Simulation summary

We ran HSE12 on In$_{2}$SeS(110) surface (Pmn2$_{1}$, no. 31) (7.6 Å thin film) and found that its calculated minimum direct energy gap is 1.665 eV.

We ran GGA-PBEsol on zinc metagermanate(001) surface (Pnma, no. 62) (7.5 Å thin film) and found that its calculated minimum direct energy gap is 1.412 eV.

When gallium(II) sulfide (Pnnm, no. 58) is calculated with HSE06, the calculated minimum direct energy gap is 2.922 eV. In experiments on GaS (P63/mmc), the smallest direct gap is 3.05 eV.

When GaIn$_{3}$ScN$_{5}$(100) surface (Imm2, no. 44) (3.4 Å thin film) is calculated with HSE06 (remark: doubtful: the cells may differ in a second way, such as a distortion that only some of them made, so their differences needn't come from the stated change), the calculated minimum direct energy gap is 2.046 eV.

When Li$_{4}$SSe(101) surface (P4/mmm, no. 123) (16.7 Å thin film) is calculated with vdW-DF2, the calculated minimum direct energy gap is 2.994 eV.

When Zn$_{2}$HgSe$_{2}$Te(11$\bar{2}$0) surface (P3m1, no. 156) (4.2 Å thin film) is calculated with HSE06, the calculated minimum direct energy gap is 2.691 eV.

We ran HSE06 on Ba$_{4}$SbBiO (I4mm, no. 107) and found that its calculated minimum direct energy gap is 1.173 eV.

We ran HSE06 on Al$_{4}$GaSb$_{5}$ (I$\bar{4}$m2, no. 119) and found that its calculated minimum direct energy gap is 1.522 eV. In the lab, Al0.8Ga0.2Sb (alloy, F-43m) shows a band gap of 1.49 eV (300 K, cast ingot, p-type 8.6e17 to 2.8e18 cm-3, optical).

We ran vdW-DF3-opt2 on LiCNS (Pnma, no. 62) and found that its calculated minimum direct energy gap is 3.902 eV.

We ran HSE06 on Ga$_{4}$InAs$_{4}$Sb (Imm2, no. 44) and found that its calculated minimum direct energy gap is 0.613 eV.

When SnPbSTe (Cm, no. 8) is calculated with r2SCAN+rVV10, the calculated minimum direct energy gap is 0.638 eV.

When the (100) surface of MgAg2GeTe4 (I-42m) (9.5 Å film) is calculated with r²SCAN, the calculated minimum direct energy gap is 0.599 eV.